the Al3B2As5(100) surface in No. 44 (d_slab = 5.6 Å) was studied in r2SCAN, where its E_vac − E_CBM equals 5.22 eV. Within r²SCAN+SOC, a neutral vacant Au site (VAu) (10-fold site) in Ag7Au4 in No. 187 (33-atom simulation cell, Au-rich chemical potentials) (remark: doubtful: it includes the strain energy of another functional's geometry) is found to have an E_form of 0.88 eV. Ti2GeSi3 in Pmm2 was studied in optPBE-vdW, where its theoretical energy gap equals 0.00 eV. Within PBEsol, PbMgS2 in No. 12 is found to have an effective mass of electrons of 0.28 mₑ. A (010) film of ScAu5 (about 8 Å thick) was studied in PBEsol, where its work function Φ equals 4.61 eV. Within HSE06, HgMg3O2S2 in No. 5 is found to have a harmonic average of the effective mass of holes over crystal directions of 3.063 mₑ and a mixing enthalpy with respect to I-42d Hg2OS and I-42d Mg2OS of -22.79 meV per atom. Within PBEsol, Sn on the Ge site (SnGe) (next to 6 Ni and 3 Pd) in NiPdGe in No. 157 (1-in-9 replacement) is found to have a density of states N(E) averaged over approximately EF ± 0.4 eV of 0.331 states/eV per atom. Within PBEsol, Ag2Al2SO3 in C2 (remark: doubtful: the cell and its end members may not have kept one structure) is found to have a mixing enthalpy with respect to I-42d AgAlS2 and I-42d AgAlO2 of -8.266 meV per atom. Within LDA, Bi on the Sn site (BiSn) in chalcopyrite cadmium tin diarsenide (1-in-8 replacement) (remark: doubtful: it includes the strain energy of another functional's geometry) is found to have an energy of substitution of 1.11 eV. the In5Cu(100) surface in No. 140 (d_slab = 7.0 Å) was studied in r2SCAN, where its surface energy per unit area equals 0.51 J/m^2. ZrHf5O2 in No. 5 was studied in PBEsol, where its density of states N(E) averaged over approximately EF ± 0.4 eV equals 0.478 states/eV per atom and its mixing enthalpy with respect to R-3c Zr3O and R-3c Hf3O equals 0.556 meV per atom. Sb on the S site (SbS) (site 3 of 3) in GaIn7Se5S3 in No. 156 (1-in-12 replacement) was studied in r²SCAN+D3(BJ)-ATM, where its theoretical maximum bandgap in the neighbourhood of the Fermi energy equals 0.255 eV and its theoretical gap between the highest occupied and lowest unoccupied levels equals 0.000 eV. the SnPd2BaSb(010) surface in No. 11 (d_slab = 4.7 Å) was studied in PBEsol, where its surface energy per unit area equals 0.79 J/m^2. PdTiGe in No. 157 was studied in r2SCAN, where its density of states N(E) averaged over approximately EF ± 0.4 eV equals 0.580 states/eV per atom. the Al3PtRu4Ti2(11-20) surface in No. 160 (d_slab = 6.4 Å) was studied in r²SCAN+SOC (remark: doubtful: it includes the strain energy of another functional's geometry), where its surface energy per unit area equals 2.55 J/m^2. Within OFR2, the Ni4LaSi2(101) surface in No. 140 (d_slab = 12.8 Å) (remark: doubtful: it includes the strain energy of another functional's geometry) is found to have a surface energy per unit area of 1.66 J/m^2. Within PBEsol, alpha-VSr2O4 in No. 139 is found to have an E_form of -2.89 eV per atom. Within PBEsol, RbC in No. 62 is found to have a lattice constant a of 9.267 Å, a cell length b of 4.681 Å, a c-axis lattice parameter of 9.665 Å, a crystal density of 3.088 g/cm^3, an avg. NN distance rNN of 2.178 Å and a minimum distance between any two atoms of 1.266 Å. In experiments on it, a = 9.048, b = 4.837, c = 9.932 Å (powder, on the paper's own axes). Within r2SCAN, the (001) surface of Fe3Pt2Pd in P2/m (13.0 Å film) (remark: doubtful: it includes the strain energy of another functional's geometry) is found to have a surface energy per unit area of 1.82 J/m^2. Within r²SCAN-L, MgZrIrCo in F-43m is found to have a density of states N(E) averaged over approximately EF ± 0.4 eV of 0.410 states/eV per atom. In4GaAsSb4 in I-4m2 was studied in HSE06, where its theoretical minimum direct band gap equals 0.215 eV. the Al3CoSc2(10-10) surface in No. 194 (d_slab = 4.5 Å) was studied in PBEsol, where its surface energy per unit area equals 1.59 J/m^2. The (010) surface of InTiF5 in Imm2 (4.5 Å film) was studied in PBEsol, where its E_vac − E_CBM equals 5.00 eV. Within r²SCAN+SOC, Mo2W2V7 in No. 12 is found to have a density of states N(E) averaged over approximately EF ± 0.4 eV of 1.079 states/eV per atom. Within HSE06+D3, LiCN4H2O in P-1 is found to have a theoretical minimum direct band gap of 5.849 eV. Within PBEsol, Hf on the Nb site (HfNb) (4-fold site) in Nb5Ba2O9 in No. 123 (doped with 20% hafnium) is found to have a density of states N(E) averaged over approximately EF ± 0.4 eV of 0.279 states/eV per atom. Within r2SCAN, a thin film exposing the (001) face of CoBa2N2 (thickness ≈ 13 Å, indices referred to the ordered cell, O substituted for the outermost N) is found to have a density of states N(E) averaged over approximately EF ± 0.2 eV of 0.234 states/eV per atom, a spin polarisation near the Fermi level of -71.73 % and a largest local magnetic moment (spin contribution) of 1.734 Bohr magnetons. Within PBEsol, Co on the Ga site (CoGa) (site 1 of 2) in hexagonal gallium sesquisulfide in No. 169 (1-in-12 replacement) (remark: doubtful) is found to have an energy of substitution of 2.13 eV. potassium tetrafluoropalladate(II) in No. 123 was studied in HSE06, where its lattice constant a equals 6.166 Å and its c-axis lattice parameter equals 3.516 Å. Al3Fe3Cu2 in No. 71 was studied in MACE-MPA-0 (machine-learned potential), where its atomic volume equals 12.2 Å³/atom. Within r2SCAN, the (110) surface of Sr2ZnPAs in Cmc21 (4.1 Å film) is found to have an E_vac − E_CBM of 1.82 eV. Within r2SCAN, BeCdO2 in I-42d is found to have an atomic volume of 10.4 Å³/atom.